SnGeO3 (space group C2/c, No. 15) was studied in GGA-PBE, where its volume equals 15.4 Å3/atom.
ZnS (space group P3m1, No. 156) ((0001)-plane biaxial strain: -1.2%) was studied in MACE-MPA-0 (machine-learned potential), where its volume equals 19.9 Å3/atom. Experimentally, unstrained ZnS (P63mc) has a volume of 19.81 Å³/atom (diffraction).
Within MACE-MPA-0 (machine-learned potential), HfTi2VO8 (space group Imm2, No. 44) is found to have a volume of 11.2 Å3/atom.
BaTiSi3O9 (space group P-6c2) was studied in GGA-PBEsol, where its volume equals 13.5 Å3/atom. As measured, BaTiSi3O9 (P-6c2) has a volume of 13.31 Å³/atom (diffraction).
Within GGA-PBEsol, CsO3Cl (space group Pnma) (+3.6% biaxial strain in the (001) plane) is found to have a volume of 22.9 Å3/atom. Measurements on unstrained CsO3Cl (R3m) find a volume of 19.67 Å³/atom (298 K, diffraction).
Within GGA-PBEsol, elpasolite Rb2KScF6 (space group Fm-3m) is found to have a volume of 18.2 Å3/atom. When it is measured, the volume is 18.34 Å³/atom (300 K, diffraction).
Within PET-OMat-S (machine-learned potential), PtNiSi (space group P63/mmc, No. 194) (pressure: 10 GPa) is found to have a volume of 12.3 Å3/atom.
Within GGA-PBE, ordered Ba0.5Ca0.5TiO3 (space group P4mm, No. 99) ((001)-plane biaxial strain: +3%) is found to have a volume of 12.8 Å3/atom.